DFT-r2SCAN run on Cd3Cr9S15Te in #6 finished: volume per atom = 19.6 Å³ per atom
r²SCAN+rVV10 run on Zn2ZrS4 in Cm finished: volume per atom = 20.6 Å³ per atom
r²SCAN0 run on BeF2 in C2/c finished: volume per atom = 12.5 Å³ per atom; vs observed: BeF2 (P6222): volume 12.43 Å³/atom (diffraction)
HSE06+D3 run on FeInIrS5 in #12 finished: volume per atom = 19.2 Å³ per atom
r²SCAN+rVV10 run on MoSbO5 in Cc finished: volume per atom = 12.4 Å³ per atom
r²SCAN+rVV10 run on TiCoZnSb2 in Pm finished: volume per atom = 19.8 Å³ per atom
DFT-PBEsol run on Y2Ti2O7 (yttrium dititanate) in #12 finished: volume per atom = 14.5 Å³ per atom; vs observed: Y2Ti2O7 (Fd-3m): volume 11.70 Å³/atom (293 K, diffraction)
DFT-r2SCAN run on H8Pd3Sc7 in #123 finished: volume per atom = 11.9 Å³ per atom
r²SCAN+U run on LaV3O6 in P21/c finished: volume per atom = 11.6 Å³ per atom
DFT-r2SCAN run on N3SnSr2Y in #62 finished: volume per atom = 18.9 Å³ per atom
r²SCAN+U run on O6ScTi3 in #12 finished: volume per atom = 11.6 Å³ per atom
r²SCAN+rVV10 run on Ga3S7 in #9 finished: volume per atom = 22.7 Å³ per atom
r²SCAN+rVV10 run on anti-Ruddlesden–Popper As2Ba4O finished: volume per atom = 32.5 Å³ per atom
r²SCAN+rVV10 run on Mg5P2Te2 in #115 finished: volume per atom = 26.7 Å³ per atom
DFT-r2SCAN run on Fe3N (triiron nitride) in #20 finished: volume per atom = 10.5 Å³ per atom; vs observed: Fe3N (P6322): volume 10.58 Å³/atom (diffraction)
r²SCAN+U run on FeLi3O6 in #182 finished: volume per atom = 9.7 Å³ per atom
r²SCAN+U run on InO5RuTi2 in #6 finished: volume per atom = 13.2 Å³ per atom
DFT-r2SCAN run on AuBaInO4 in #15 finished: volume per atom = 16.0 Å³ per atom
r²SCAN+rVV10 run on H4NdPd3 in #194 finished: volume per atom = 10.7 Å³ per atom
DFT-r2SCAN run on GeSi2O2 in P1 finished: volume per atom = 17.1 Å³ per atom
r²SCAN+rVV10 run on ZnSnO in I4/mmm finished: volume per atom = 16.4 Å³ per atom
r²SCAN+rVV10 run on C2CeCsO6 in #15 finished: volume per atom = 15.2 Å³ per atom
DFT-r2SCAN run on BiNbO4 (bismuth niobate) in #2 finished: volume per atom = 13.8 Å³ per atom; vs observed: volume 13.55 Å³/atom (diffraction)
r²SCAN+U run on CuF3V in #216 finished: volume per atom = 14.2 Å³ per atom
DFT-r2SCAN run on ScIrSbTe5 in P21/m finished: volume per atom = 29.5 Å³ per atom
r²SCAN+U run on CdFe4V2O12 in P1 finished: volume per atom = 12.2 Å³ per atom
r²SCAN+D4 run on ZrPtGe in Pnma finished: volume per atom = 17.0 Å³ per atom; vs observed: volume 16.91 Å³/atom (295 K, diffraction)
r²SCAN+U run on Zn2FeScO5 in P63/mmc finished: volume per atom = 11.6 Å³ per atom
r²SCAN+U+rVV10 run on FePdSbO5 in P-1 finished: volume per atom = 11.3 Å³ per atom
r²SCAN+rVV10 run on IMg2Sb in #63 finished: volume per atom = 32.4 Å³ per atom
r²SCAN+U run on MoO4Ra2 in #62 finished: volume per atom = 19.5 Å³ per atom
r²SCAN+rVV10 run on Mn3MoNbP5 in #11 finished: volume per atom = 14.5 Å³ per atom